Calculated properties

Within DFT (PBEsol), ordered SrMg₀.₂₅Zn₀.₇₅ [I4/mmm, #139] is found to have a calculated Eg of 0.00 eV.
the Sn₃Mg₄ (110) surface [Immm, #71] (slab thickness = 7.9 Å) was studied in HSE06 hybrid DFT, where its calculated Eg equals 0.00 eV.
the germanium monosulfide (11-20) surface [R3m, #160] (slab thickness = 7.5 Å) was studied in HSE06@PBE, where its calculated Eg equals 1.41 eV. In the lab, bulk GeS (orthorhombic distorted rocksalt, Pnma) shows a band gap of 1.7 eV.
Within r2SCAN meta-GGA, Mo3PtS4Te4 [R3m] is found to have a calculated Eg of 0.00 eV.
Within HSE06 hybrid DFT, the (110) surface of Y5PdCu4 [P4/mmm] (9.7 Å film) is found to have a calculated Eg of 0.00 eV.
Hf2TeSH2Br2 [Pm] was studied in optPBE-vdW, where its calculated Eg equals 1.56 eV.
Within HSE12s, the Sc₂KRbAs₂O (100) surface [I4mm, #107] (slab thickness = 8.7 Å) is found to have a calculated Eg of 0.49 eV.
ordered Zn₀.₇₅Hg₀.₂₅Se₀.₅Te₀.₅ [Cm, #8] was studied in HSE06 hybrid DFT, where its calculated Eg equals 1.43 eV.
the ordered InP₀.₅Sb₀.₅ (100) surface [C2, #5] (slab thickness = 4.4 Å) was studied in HSEsol (remark: doubtful: the k-mesh, or the interpolation on it, may be too coarse), where its calculated Eg equals 2.16 eV.
the Cu₃YP₂ (001) surface [C2/m, #12] (slab thickness = 12.7 Å) was studied in HSEsol, where its calculated Eg equals 0.00 eV.
Au₂CsP [Cmcm, #63] was studied in PBEsol0, where its calculated Eg equals 2.26 eV.
the PdCo₄Fe₅ (110) surface [P4/m, #83] (slab thickness = 9.0 Å) was studied in HSE06 hybrid DFT, where its calculated Eg equals 0.00 eV.
the Ni₂CeP₂ (100) surface [I4/mmm, #139] (slab thickness = 7.8 Å) was studied in r2SCAN meta-GGA, where its calculated Eg equals 0.00 eV.
Within HSE06 hybrid DFT, Ba3Mg2In7 [R-3m] is found to have a calculated Eg of 0.00 eV.
the InPtSr (001) surface [P2₁3, #198] (slab thickness = 10.5 Å) was studied in DFT-LDA, where its calculated Eg equals 0.00 eV.
the ordered In₀.₂Al₀.₈As₀.₄Sb₀.₆ (010) surface [Cm, #8] (slab thickness = 4.3 Å) was studied in r2SCAN meta-GGA, where its calculated Eg equals 1.85 eV.
Within BLYP, ordered In₀.₂Ga₀.₆Al₀.₂Sb [Cm, #8] is found to have a calculated Eg of 0.00 eV.
Within MS-B86bl, the AuAg₃Se₂ (10-10) surface [R32, #155] (slab thickness = 4.2 Å) is found to have a calculated Eg of 1.44 eV. Experiment gives bulk AuAg3Se2 (I4132) a band gap of 0.9 eV (powder, diffuse reflectance).
PdSiGe₂P₂ [P1, #1] was studied in WC, where its calculated Eg equals 0.00 eV.
Within HSE06 hybrid DFT, the SnPd₃Mg₂ (10-10) surface [P-3m1, #164] (slab thickness = 7.8 Å) is found to have a calculated Eg of 0.00 eV.
CuAg₂ [Fmmm, #69] was studied in HSE06 hybrid DFT, where its calculated Eg equals 0.00 eV.
RhFe₄Cr [F-43m, #216] was studied in HSE06 hybrid DFT, where its calculated Eg equals 0.00 eV.
Within HSE06 hybrid DFT, the (100) surface of K4AgCl5 [I4] (9.5 Å film) is found to have a calculated Eg of 4.52 eV.
the Hf₂ScN₃ (10-10) surface [P-3m1, #164] (slab thickness = 5.5 Å) was studied in HSE06 hybrid DFT, where its calculated Eg equals 0.00 eV.
Within HSE06 hybrid DFT, the Zn₂Ba₃P₄ (010) surface [C2/m, #12] (slab thickness = 8.6 Å) is found to have a calculated Eg of 0.60 eV.
A 2D sheet of vanadium(III) chloride [P-31m, #162] (2 layers thick) was studied in r2SCAN meta-GGA, where its calculated Eg equals 0.51 eV. Experimentally, VCl3 (R-3) has a band gap of 2.08 eV (film, 1 layer, 4.3 K, scanning tunnelling spectroscopy).
the In₃Mg₈ (100) surface [C2/m, #12] (slab thickness = 9.6 Å) was studied in TM, where its calculated Eg equals 0.00 eV.
TiIrO4 [I41md] was studied in HSE12s, where its calculated Eg equals 0.00 eV.
Within HISS+SOC, the HgBa₂O₂Br₂ (010) surface [C2/m, #12] (slab thickness = 10.6 Å) is found to have a calculated Eg of 4.75 eV.
In₃AgPt₂Y₃ [P-62m, #189] was studied in TM, where its calculated Eg equals 0.00 eV.
Within DFT-LDA, the SnTiSb (100) surface [Fddd, #70] (slab thickness = 8.2 Å) is found to have a calculated Eg of 0.00 eV.
Within HSE06 hybrid DFT, Ni₃Ru₂Cu₂Mo [Pmm2, #25] is found to have a calculated Eg of 0.00 eV.